Simulation summary

MgS2 [#166], (11-20) surface, 15.9-Å-thick slab by r2SCAN → theoretical band gap 1.40 eV
monoclinic NbTe2, Ta incorporated on the Nb sublattice (site 1 of 2), site fraction 1/9 by PET-OMat-S (machine-learned potential) (remark: doubtful: it includes the strain energy of another functional's geometry) → substitution energy 0.28 eV
Co [Fm-3m] by EAM (force field) → volume 11.3 Å³ per atom [measured: volume 11.13 Å³/atom (diffraction)]
Janus SSeSn [#156] by revTPSS → mean electron effective mass 0.31 electron masses
ordered Sn0.5Ge0.5O2 [#113], (0 0 1) surface, 12.2-Å-thick slab by PBE+D3(BJ) (remark: doubtful: it includes the strain energy of another functional's geometry) → surface energy 2.39 J/m²
Au3Zn [#221], (1 1 1) surface, 11.6-Å-thick slab by PBEsol → work function 5.11 eV
N2VZr [#164], ε_biaxial = -4.5%, strain plane (0001) in the ordered-cell basis by PBEsol → lattice constant a 2.804 Å, lattice constant c 5.671 Å
ordered Ga0.2Al0.8Sb [#44] by r2SCAN → formation energy -0.25 eV per atom
Al2CTe [#160], neutral vacant C site, 28 atoms/cell by PBEsol → mean outward shift of the defect site's first shell of neighbours 0.125 Å, largest shift of a host atom 0.715 Å
CMoNTa [#187], P incorporated on the N sublattice, site fraction 1/8 by r2SCAN (remark: doubtful: it includes the strain energy of another functional's geometry) → substitution energy 1.61 eV
AlCMoNb [#187], neutral vacant Mo site, 32 atoms per supercell, pure elements as reference by LAK (remark: doubtful: it includes the strain energy of another functional's geometry) → formation energy 1.91 eV
w-BN [P63mc] by HSE06@PBE → theoretical smallest direct gap 9.910 eV [measured: BN (hexagonal (layered), P63/mmc): smallest direct gap 6.42 eV (film, 300 K, photocurrent excitation spectroscopy)]
MoN2Ti [#187], (11-20) surface, 4.3-Å-thick slab by PBE → density of states within about 0.2 eV of the Fermi level 0.849 states/eV per atom
LiGaS2 [Pna21] by PBEsol → formation energy -1.04 eV per atom
ordered In0.4Ga0.4Al0.2Sb0.6As0.4 [#8] by PBEsol+D3(BJ) → theoretical band gap 0.00 eV
C4NNb4 [#8] by PBE → volume 12.0 Å³ per atom
ordered AlP0.5As0.5 [#160], (11-20) surface, 9.9-Å-thick slab by PET-OMat-S (machine-learned potential) → surface energy 0.78 J/m²
Mg2ZnO3 [P-3m1], (10-10) surface, 5.2 Å film by PBE → ionization potential 5.53 eV
PdPtSi2 [#26] by PBE → formation energy -0.59 eV per atom
rhombohedral GeSe [R3m] by LDA → theoretical band gap 0.44 eV [measured: GeSe (orthorhombic): band gap 1.2 eV (approximate value)]
wurtzite CdSe [#186] by MACE-MPA-0 (machine-learned potential) → volume 30.3 Å³ per atom [measured: volume 28.05 Å³/atom (diffraction)]
BaCo2As2 [I4/mmm], (101) surface, 7.3 Å film by r²SCAN+rVV10 → density of states within about 0.2 eV of the Fermi level 0.582 states/eV per atom, spin polarisation near the Fermi level -19.01 %
Be2Si2TaY [#164] by PET-OMat-S (machine-learned potential) → formation energy -0.52 eV per atom
FeNi, film, in (001) orientation,, thickness ≈ 8 Å, indexed as {311} in the underlying cubic cell, Ru substituted for the outermost Fe by LDA (VWN) → density of states within about 0.2 eV of the Fermi level 1.440 states/eV per atom, spin polarisation near the Fermi level -13.92 %, largest spin moment on one atom 2.541 μB